{"compound": "monoclinic Ga4InP4As (0 1 0) surface", "space_group": "Cm", "system": "5.9-Å-thick slab", "method": "HISS+SOC", "calculated direct band gap [eV]": 1.657}
{"compound": "L12 Ni3Fe", "space_group": "Pm-3m", "system": "Pb substituting for Ni, 1 in 24", "method": "DFT (PBEsol)", "remark": "doubtful", "total spin magnetic moment of the cell [μ_B]": 36.94}
{"compound": "hexagonal PdHfGe", "space_group": "P63mc", "system": "arsenic at the germanium position, 1 of 12 replaced", "method": "DFT (PBEsol)", "electronic density of states near the Fermi level (within about 0.4 eV) [states/eV per atom]": 0.286}
{"compound": "rhombohedral HfSrP2 (11-20) surface", "space_group": "R3m", "system": "9.6-Å-thick slab", "method": "r2SCAN+SOC", "remark": "doubtful: it includes the strain energy of another functional's geometry", "surface energy [J/m^2]": 1.04}
{"compound": "trigonal NaKTeBr6 (11-20) surface", "space_group": "P312", "system": "11.0-Å-thick slab", "method": "DFT (PBEsol)", "surface energy [J/m^2]": 0.24}
{"compound": "monoclinic Sb2SSeI2", "space_group": "Pm", "system": "sheet, 1L", "method": "rVV10", "remark": "doubtful", "electron affinity χ [eV]": 4.55}
{"compound": "GaCo3Mg2", "system": "(10-10) film, thickness: approx. 8 Å, indexing: ordered cell", "method": "r2SCAN meta-GGA", "electronic density of states near the Fermi level (within about 0.2 eV) [states/eV per atom]": 0.518, "spin polarization near the Fermi level [%]": -15.62, "maximum atom-resolved spin moment [μ_B]": 1.753}
{"compound": "YBO2Se", "space_group": "Cmc21", "system": "(100) surface, 5.6 Å film", "method": "HSE06 hybrid DFT", "calculated band gap [eV]": 3.85, "experiment": "bulk YBO2Se (Cmc21): band gap 3.45 eV (optical)"}
{"compound": "tetragonal Ni2RhIr", "space_group": "P4mm", "system": "copper at the nickel position (next to 4 Ir and 8 Ni), 1 of 16 replaced", "method": "DFT (PBEsol)", "remark": "doubtful", "total spin magnetic moment of the cell [μ_B]": 2.68}
{"compound": "monoclinic Ga3Al3N2P3As", "space_group": "Cm", "method": "r2SCAN0", "remark": "doubtful: it includes the strain energy of another functional's geometry", "ΔE_mix vs. Cm Ga6N2P3As and Cm Al6N2P3As [meV per atom]": 7.685}
{"compound": "tetragonal AgRbBr3", "space_group": "I4/m", "method": "DFT (PBEsol)", "calculated band gap [eV]": 0.00}
{"compound": "monoclinic Al4PbBaO8", "space_group": "Pm", "method": "HSE06 hybrid DFT", "harmonic average of the effective mass of holes over crystal directions [m_e]": 2.417, "ΔE_mix vs. Ama2 BaAl2O4 and Ama2 PbAl2O4 [meV per atom]": 1.657}
{"compound": "Pd5Zn4Al", "space_group": "P4/mmm", "method": "HISS", "calculated band gap [eV]": 0.00}
{"compound": "cubic GaNi2Sc", "space_group": "Fm-3m", "method": "BEEF-vdW", "electronic density of states near the Fermi level (within about 0.2 eV) [states/eV per atom]": 0.606, "average band velocity magnitude at E_F [10⁵ m/s]": 4.739}
{"compound": "tetragonal InCo2Hf2 (1 0 0) surface", "space_group": "P4/mbm", "system": "7.1-Å-thick slab", "method": "r2SCAN meta-GGA", "electronic density of states near the Fermi level (within about 0.2 eV) [states/eV per atom]": 0.743}
{"compound": "tetragonal AlTa2O6 (0 0 1) surface", "space_group": "P42/mnm", "system": "4.5-Å-thick slab", "method": "DFT (PBEsol)", "remark": "doubtful: a missing or small moment may come from starting with too little spin, or none", "calculated band gap [eV]": 0.00}